| compound | space group | case | functional | remark | result | experiment |
|---|---|---|---|---|---|---|
| MnIrO₄ | I4₁md, No. 109 | temperature: 300, mass of: Ir, mass: 55.0 | Boltzmann equation in r2SCAN, with Ir's mass set to 55 | - | average frequency-normalised phonon broadening at room temperature from Boltzmann transport in r2SCAN with a modified mass for one element 0.55 %; relative coherence contribution to the lattice thermal conductivity at room temperature (BTE, r2SCAN, one element's mass changed) 0.89 %; relative weight of four-phonon processes in the scattering of heat-conducting phonons at room temperature after changing the mass of one atomic species (r2SCAN Boltzmann transport) 2.2 %; mean free path Λ_50 at which the normalized cumulative κ_lat reaches 0.5 (r²SCAN BTE, one element's mass modified, T = 300 K) 113.8 nm | - |
| lutetium nitride (LuN) | Fm-3m, No. 225 | - | DFT-r2SCAN | - | calculated VBM–CBM gap 0.20 eV | band gap = 1.6 eV (rock-salt) |
| Ga₂SbP | P-4m2, No. 115 | gap: HSE06, wavelength: 589, thickness: 500 | r2SCAN with independent particles and HSE06's gap, where absorption reaches 1 per μm | - | photon energy at which the absorption coefficient reaches 1 μm⁻¹ 1.10 eV | - |
| Ti₂GeN | P6₃/mmc, No. 194 | gap: HSE06, wavelength: 248, period: 100, width: 30, height: 150 | PBEsol, with independent particles | - | film n at 248 nm 2.51; film extinction coefficient at 248 nm 2.39 | - |
| orthorhombic palladium disulfide | Pbca, No. 61 | - | TASK | - | calculated offset of the lowest direct gap above the band gap from the TASK meta-GGA 0.97 eV | - |
| ZnInON | Pmc2₁, No. 26 | - | DFT-r2SCAN | - | B_0 136 GPa | - |
| Li₂InAlTe₄ | I-4, No. 82 | - | strained cells' stresses (r2SCAN+rVV10) | - | P-wave modulus M as provided to AMSET 47 GPa | - |
| AcRh₂Sn₂(101) slab | P4/nmm, No. 129 | - | DFT-r2SCAN | - | specific surface energy 1.15 J m-2 | - |
| TaNbS₄ | Pm, No. 6 | - | r2SCAN+rVV10 | - | net magnetization 0.00 Bohr magnetons per atom | - |
| La₃ZnRhS₇(11-22) slab | P6₃, No. 173 | - | DFT-r2SCAN | may be polar | specific surface energy 0.77 J m-2 | - |
| Cu₂GaAlS₄(100) slab | I-4, No. 82 | - | DFT-r2SCAN | - | specific surface energy 0.99 J m-2 | - |
| Ag8Au3 | C2/m | (31-2) surface | DFT-r2SCAN | - | electron work function 4.58 eV | - |
| kesterite Cu2ZnGeS4 | I-4 | - | DFT-HSE06 | - | electronic dielectric constant 6.47; lowest Γ-point optical vibrational wavenumber 77 cm⁻¹; highest optical phonon frequency for q → 0 including the nonanalytic term 406 cm⁻¹ | Cu2ZnGeS4 (phase not stated): electronic permittivity = 6.3 (Sellmeier extrapolation to infinite wavelength, spectroscopic ellipsometry) |
| AuCu3-type PuPb₃ | - | - | Meep, on r2SCAN | - | ER of the wire-grid polarizer (WGP) at 365 nm 26.4 dB; TM transmittance of the wire-grid polarizer at 365 nm 70 % | - |
| MnFe₄SiB₂ | I4/mcm, No. 140 | - | DFT-r2SCAN | - | net magnetization 1.38 Bohr magnetons per atom | MnFe4SiB2 (alloy, tetragonal Cr5B3 type, I4/mcm): saturation moment per atom = 1.065 μB (5 K, SQUID magnetometry) |
| Y₄BSe₃ | R-3m, No. 166 | - | DFT-r2SCAN | - | plasma frequency anisotropy ω_p,mid/ω_p,max along the principal axes 1; α_sol (flat surface) 53 %; T_vis (daylight, 10 nm thick film) 59 %; −Re(ε)/Im(ε) at a wavelength of 633 nm 0.20; power reflection coefficient at 633 nm 40 %; polarization contrast in reflectance at 633 nm 14 points | - |
| Ti₃NbO₈(100) slab | P2/m, No. 10 | - | r2SCAN+rVV10 | - | electron work function 4.88 eV | - |
| Y₃CoO₆ | Cmc2₁, No. 36 | - | HSE06, on the structure from r2SCAN | - | electronic dielectric constant 4.08 | - |
| zinc antimonate (ZnSb₂O₆) | P4₂/mnm, No. 136 | - | DFT-r2SCAN | - | shear modulus G 95 GPa; Young modulus 245 GPa | - |
| ScAuGe | P6₃mc, No. 186 | - | DFT-r2SCAN | - | net magnetization 0.00 Bohr magnetons per atom | - |
| RhTh₃Te₂ | P4/mmm, No. 123 | - | r2SCAN, intrinsic part, bands filled at 300 K | without its moments | SHC for spin along the spin-current direction (r2SCAN) 21 ħ/e S/cm; r2SCAN SHC -400 ħ/e S/cm | - |
| Tb | R-3m | (0001) surface | r2SCAN+rVV10 | - | electron work function 3.40 eV | Tb (P63/mmc): work function = 3 eV (quoted in a compiled table of the elements' work functions) |
| AgAlSeS | I212121 | - | DFT-r2SCAN | - | net magnetization 0.00 Bohr magnetons per atom | - |
| Ga₂SiTe | I-42d, No. 122 | - | an optimally tuned hybrid (PBE-based, with a spin-orbit correction) | - | calculated difference between the minimum direct gap and the fundamental gap with the optimally tuned hybrid functional 0.17 eV | - |